First-principles data

| Compound | Symmetry | Case | Theory | Remark | Result | experiment |
|---|---|---|---|---|---|---|
| zirconium manganese silicide (ZrMnSi) | Pmc2_1, #26 | - | DFT (PBE) | - | ΔHf -0.70 eV/atom | - |
| intermetallic Rh2PtNi | P3m1, #156 | - | DFT (LDA) | - | calculated band gap Eg 0.00 eV | - |
| MgZn3O4 | Pm | at 2 GPa | HSE06@PBE | - | calculated minimum direct energy gap 3.041 eV | MgZn3O4 (alloy, P63mc): band gap 3.83 eV (film, optical absorption) |
| strontium calcium copper oxide (SrCaCu2O4) | P4/mmm, #123 | - | SevenNet-l3i5 (machine-learned potential) | - | ΔHf -1.75 eV/atom | - |
| α-gallium phosphate | P3_121, #152 | - | MACE-MPA-0 (machine-learned potential) | - | ΔHf -2.30 eV/atom | formation enthalpy -1413 kJ/mol (trigonal) |
| intermetallic MoRu2Al | Fm-3m, #225 | - | PET-MAD-S 1.6 (machine-learned potential) | without LO-TO splitting | maximum zone-center phonon frequency (no LO-TO splitting) 301 1/cm | - |
| 2H-SiC | P63mc | started as wurtzite | PBE+D4 | doubtful: it includes the strain energy of another functional's geometry | total energy with respect to the P3m1 structure 4.25 meV per atom | - |
| Ge3Ru4Si | R3, #146 | -0.75% biaxial strain in the (0001) plane | DFT (PBEsol) | - | E_strained − E_unstrained 2.261 meV per atom; half-trace of the in-plane stress tensor (compression negative) -3.176 GPa | - |
| Au2ZnSiS4 | I-42m | - | DFT (PBEsol) | - | calculated minimum direct energy gap 0.293 eV | - |
| Ni4B3 | C2/c | -1% biaxial strain in the (001) plane | DFT (PBE) | - | DOS near EF (about ±0.4 eV) 0.401 states/eV per atom; E_strained − E_unstrained 2.170 meV per atom; half-trace of the in-plane stress tensor (compression negative) -4.426 GPa | - |
| S8Se2Sn4Zr | P3m1, #156 | +1.5% biaxial strain in the (0001) plane, other dimensions held | PBE+D3(BJ) | - | effective mass of electrons 0.59 m_e | - |
| GeS2Sn | P2_1/m, #11 | on the lattice of SnGeSe2 | DFT (LDA) | - | calculated minimum direct energy gap 1.184 eV | - |
| B2AlP2As | P3m1 | - | WC | - | orientationally averaged effective hole mass (harmonic average) 0.335 m_e | - |
| MoS2Se6W3 | - | freestanding sheet, -3% biaxial strain in its plane | PW91 | doubtful | ionization energy 5.06 eV | - |
| strontium hafnium tin oxide (Sr2HfSnO6) | P4/mmm, #123 | at 2.5 GPa | DFT (PBEsol) | - | average volume per atom 13.4 A^3/atom | - |
| rubidium gallium vanadium fluoride (Rb4GaVF12) | P-3m1, #164 | +1.5% uniaxial strain along [0001] | r²SCAN+D3(BJ) | - | E_strained − E_unstrained 0.224 meV per atom; uniaxial normal stress (compression negative) 0.293 GPa | - |